formula	symmetry	theory	result	measured
cubic Cd2As2O7	#227	DFT-HSE06	computed least direct gap 0.93 eV; density 6.97 g/cm³; energy above competing phases 150 meV/atom	-
tetragonal CaSiAs2	#122	DFT-HSE06	computed least direct gap 2.08 eV	-
rhombohedral lanthanum oxide (La2O3)	#148	DFT-r2SCAN	computed least direct gap 4.01 eV	La2O3 (C-form, Ia-3): optical gap 5.6 eV (film, onset of strong absorption, UV absorption edge)
monoclinic tantalum niobium oxide (TaNbO4)	#12	DFT-HSE06	computed least direct gap 1.15 eV	-
monoclinic KSbP2S6	#4	DFT-HSE06	computed least direct gap 3.17 eV	band gap 2.9 eV (powder, 295 K, UV-vis diffuse reflectance)
SrB2O4	Pbcn	DFT-HSE06	computed least direct gap 6.93 eV; computed band gap with spin-orbit coupling 6.83 eV	-
rhombohedral YOF	-	DFT-HSE06	computed least direct gap 6.64 eV	band gap 7.2 eV (powder)
rhombohedral ScAl2CON	#166	DFT-HSE06	computed least direct gap 1.92 eV	-